BaTi2O5 (C2): calculated and measured properties

Band gap: lab: 3.4 eV (optical gap, roughly, at an unstated temperature, from the optical absorption edge, on a single crystal) | calculated: G0W0 with spin-orbit coupling 4.10 eV; PBEsol+U 2.38 eV; DFT-LDA 2.20 eV; DFT (PBE) 2.18 eV; TASK 2.94 eV; r2SCAN+rVV10 2.54 eV; r2SCAN meta-GGA 2.57 eV; GW (G₀W₀@r2SCAN) 4.07 eV; Hartree-Fock 12.52 eV; DFT (PBEsol) 2.11 eV; GW (G₀W₀@PBEsol) 4.19 eV; optPBE-vdW 2.15 eV; HSE06 hybrid DFT 3.68 eV; PBE0 4.32 eV
Highest zone-center phonon (calculated without LO-TO splitting): lab: 881.5 cm⁻¹ (confocal Raman) | calculated: MACE-MPA-0 (machine-learned potential) 859.2 cm⁻¹; DFT (PBEsol) 867.2 cm⁻¹; r2SCAN meta-GGA 885 cm⁻¹; HSE06 hybrid DFT 915 cm⁻¹
Lattice thermal conductivity at 300 K: lab: 0.0302 W/(cm K), or 3.02 W/(m K) (thermal conductivity, 328.3 K) | calculated: Boltzmann equation in r2SCAN 2.73 W/(m K); r2SCAN meta-GGA 2.8 W/(m K)
Volume: lab: 12.70 Å³/atom (293 K, diffraction) | calculated: MACE-MPA-0 (machine-learned potential) 13.23 Å³/atom; PET-OMat-S+D3(BJ) (machine-learned potential) 12.86 Å³/atom; Hartree-Fock 12.99 Å³/atom; DFT (PBEsol) 12.54 Å³/atom; r2SCAN+rVV10 12.62 Å³/atom; r2SCAN meta-GGA 12.76 Å³/atom; HSE06 hybrid DFT 12.71 Å³/atom; SevenNet-0+D3(BJ) (machine-learned potential) 12.86 Å³/atom; optPBE-vdW 13.11 Å³/atom; DFT (PBE) 13.26 Å³/atom
Static dielectric constant: lab: 163 (ceramic, 213 K, at 1 MHz); 182 (ceramic, 253 K, at 1 MHz); 200 (ceramic, 293 K, at 1 MHz) | calculated: r2SCAN meta-GGA 34; HSE06 hybrid DFT 35.3
Density: lab: 5.2 g/cm³ (monoclinic, single crystal) | calculated: r2SCAN meta-GGA 5.09 g/cm³; r2SCAN+rVV10 5.15 g/cm³; HSE06 hybrid DFT 5.11 g/cm³; DFT (PBEsol) 5.16 g/cm³